formula	space group	system	method	mean atomic volume [Å^3/atom]	experiment
ordered Hf0.25Zr0.75S2	P-4m2, #115	-	PW91	20.7	-
InB3N3P	P3m1, #156	-	r2SCAN+D3(BJ)	13.2	-
Bi3TeSe2	P-3m1, #164	biaxial ε∥ = +3%, (0001) plane	PET-OMat-S+D3(BJ) (machine-learned potential)	31.2	-
SrIn2P2	P6_3/mmc, #194	-	PET-MAD-S 1.6 (machine-learned potential)	26.4	volume 25.86 Å³/atom (90 K, diffraction)
potassium tetrafluoroargentate(II)	C2/m, #12	-	SevenNet-l3i5 (machine-learned potential)	17.9	K2AgF4 (Cmce): volume 17.95 Å³/atom (200 K, diffraction)
Pb5Ge11	P3m1, #156	-	PET-OMat-S (machine-learned potential)	29.9	-
ordered ZnSe0.5Te0.5	P3m1, #156	-	SevenNet-0 (machine-learned potential)	26.6	-
CsCaI2Br	Pmmm, #47	biaxial ε∥ = -2%, (001) plane	DFT (LDA)	36.3	-
Ba3TiO5	I4/mcm, #140	P = 4 GPa	DFT-PBE	17.4	-
MgHf2O5	Cmcm	at 5 GPa	MACE-MPA-0 (machine-learned potential)	13.1	-
TaNbO5	P2/m, #10	biaxial ε∥ = +2.4%, (001) plane	DFT-PBEsol	18.1	-
chalcopyrite zinc silicon arsenide	I-42d, #122	-	DFT-PBEsol	21.4	-
titanium(III) oxide	R-3c, #167	-	DFT (LDA)	9.9	volume 10.53 Å³/atom (diffraction)
ordered Mg0.75Cd0.125Zn0.125O	P4/mmm, #123	biaxial ε∥ = +0.75%, (001) plane	DFT-PBE	10.4	-
Pb2BiTaO6	P4/mmm, #123	P = 3 GPa	DFT-PBE	15.3	-
ε-Ti2N	P42/mnm	-2.4% biaxial strain in the (001) plane	MACE-MPA-0 (machine-learned potential)	11.9	unstrained Ti2N (P42/mnm): volume 12.37 Å³/atom (diffraction)